Calculated properties

trigonal GeSi3C3Sn (P3m1, trigonal), boron-on-carbon substitution (next to 3 Si and 1 Sn), 1 out of 12 by PBE -> unit-cell parameter a 3.383 Å, cell parameter along the c axis 11.61 Å, average bond length at the dopant site (4 nearest neighbors) 2.087 Å, ΔV_atom/V_atom 0.837 %
wurtzite cadmium(II) oxide(10-10), 12.6 Å slab by PBEsol -> E_surf 0.80 J/m^2 [observed: CdO (Fm-3m): mean surface energy 0.5 J/m² (rough surface enthalpy from heat of dissolution of powder, heat of solution calorimetry)]
LaCu2 (P6/mmm), (10-11) surface, 5.3 Å film by PBEsol -> E_surf 0.94 J/m^2
NiP (Pbca), (010) surface, 10.3 Å film by PBE (remark: doubtful: it includes the strain energy of another functional's geometry) -> E_surf 0.87 J/m^2
tetragonal CuSr2O4(001) (I4/mmm, tetragonal), 12.1 Å slab by PBE (remark: doubtful: it includes the strain energy of another functional's geometry) -> E_surf 0.43 J/m^2
trigonal ordered GaSe0.5S0.5 (P3m1, trigonal), two-dimensional crystal, 3 monolayers by LDA (remark: doubtful) -> VBM depth below vacuum 5.80 eV
monoclinic ZnCd2S3 (C2, monoclinic) by PET-MAD-S 1.6+D3(BJ) (machine-learned potential) -> formation enthalpy -0.92 eV per atom
Ta (Im-3m), (110) surface, 4.7 Å film by PBE -> DOS near E_F (about ±0.2 eV) 1.605 states/eV per atom
monoclinic ordered Hf0.5Ti0.5O2(001) (P2/c, monoclinic), 10.2 Å slab by r²SCAN+D3(BJ)-ATM -> VBM depth below vacuum 7.10 eV
orthorhombic IrNiSi2(100) (Pmn2_1, orthorhombic), 3.4 Å slab by r2SCAN -> E_surf 1.95 J/m^2
monoclinic Ge3C (P2/m, monoclinic), phosphorus-on-carbon substitution, 25% P doping by PBE -> DOS near E_F (about ±0.4 eV) 0.224 states/eV per atom
hexagonal TaP (tantalum phosphide) (P-6m2, hexagonal) by PBEsol -> DOS near E_F (about ±0.2 eV) 0.148 states/eV per atom
TiZrTe4 (P2/m), sheet, 1 layer by rev-vdW-DF2 (remark: doubtful: the k-mesh, or the interpolation on it, may be too coarse) -> DOS near E_F (about ±0.2 eV) 0.323 states/eV per atom
orthorhombic LiHgTe(100) (Pnma, orthorhombic), 11.8 Å slab by PBE (remark: doubtful: the cells may differ in a second way, such as a distortion that only some of them made, so their differences needn't come from the stated change) -> workfunction 4.35 eV
RhGe (Pnma), (001) surface, 16.1 Å film by PBEsol -> DOS near E_F (about ±0.2 eV) 0.425 states/eV per atom
hexagonal Mo3TaN4 (P-6m2, hexagonal) by PBE -> DOS near E_F (about ±0.4 eV) 0.332 states/eV per atom
RuIrCo3 (I4mm) by MACE-MPA-0 (machine-learned potential) -> elastic stiffness c44 157.7 GPa, Poisson's ratio (Voigt–Reuss–Hill average) 0.278, isotropic aggregate V_P 5.706 km/s, S-wave velocity of the polycrystalline material 3.162 km/s, Debye temperature Θ_D from the average sound velocity 452.8 K
SnGeSeTe (R3m), (11-20) surface, 14.9 Å film by HSE06 -> computed direct gap E_g,dir 0.898 eV
monoclinic CdAg4SrO4 (C2, monoclinic), neutral silver vacancy defect (site 2 of 2), 30-atom host supercell, chemical potentials taken from the elemental phases by PBE -> energy of formation 0.79 eV
diamond cubic silicon(001) (Fd-3m, cubic), 9.5 Å thick hydrogen-passivated film by PBEsol -> electron affinity (EA) 3.88 eV
monoclinic ordered Ta0.5Nb0.5MoIr2Si2 (Pm, monoclinic) by PBEsol -> DOS near E_F (about ±0.4 eV) 0.528 states/eV per atom, spin polarisation of the electronic states near the Fermi level 1.81 %, largest atomic spin magnetic moment 0.344 μ_B, energy of mixing ΔE_mix (reference states: TaMoIr2Si2 and NbMoIr2Si2, both in space group Pmc21) -0.381 meV per atom
hexagonal CuRh (P-6m2, hexagonal) by PBE -> DOS near E_F (about ±0.2 eV) 1.283 states/eV per atom, mean magnitude of the group velocity on the Fermi surface 3.054 10⁵ m/s
tetragonal Li3BN2 (lithium nitridoborate) (I4_1/amd, tetragonal), neutral boron vacancy defect, 24 atoms/cell by PBEsol -> net spin magnetisation per cell 1 μ_B, largest atomic spin magnetic moment 0.314 μ_B
GaAl7 (R-3m), (11-20) surface, 6.9 Å film by r²SCAN+D3(BJ)-ATM -> workfunction 4.12 eV
rhombohedral chromium(III) bromide, two-dimensional crystal, 1L nanosheet by PBE -> computed bandgap 1.62 eV [observed: bulk CrBr3 (R-3): optical gap 1.68 eV (4.2 K, optical absorption)]
rhombohedral AlInO3 (R32, rhombohedral), neutral aluminum antisite on the indium site, 40-atom host supercell, chemical potentials taken from the elemental phases by MACE-MPA-0 (machine-learned potential) -> energy of formation -3.34 eV
monoclinic SnGeSb2Te3Se2 (Cm, monoclinic) by HSE06 (remark: doubtful: it includes the strain energy of another functional's geometry) -> energy of mixing ΔE_mix (reference states: SnGeSb2Te5 and SnGeSb2Se5, both in space group Cm) 5.432 meV per atom
monoclinic Cu6Ni(100) (C2/m, monoclinic), 12.4 Å slab by PBEsol -> DOS near E_F (about ±0.2 eV) 0.434 states/eV per atom
orthorhombic MoNb (Cmmm, orthorhombic) by PBEsol -> unit-cell parameter a 3.192 Å, unit cell dimension b 4.540 Å, cell parameter along the c axis 4.481 Å, volumetric mass density 9.658 g/cm^3, mean NN distance 2.751 Å, minimum distance between any two atoms 2.751 Å
orthorhombic Al3CuPtTi(010) (Amm2, orthorhombic), 7.4 Å slab by PBE -> workfunction 4.04 eV
CaTi2O5 (Pmmn) by PBE -> volume per atom 13.3 Å³ per atom
orthorhombic ordered Ba0.5Sr0.5TiO3 (Amm2, orthorhombic), nitrogen-on-oxygen substitution (site 4 of 4), 16.7% N doping by PBEsol -> unit-cell parameter a 3.942 Å, unit cell dimension b 7.970 Å, cell parameter along the c axis 7.970 Å, average bond length at the dopant site (2 nearest neighbors) 1.983 Å, ΔV_atom/V_atom 1.652 %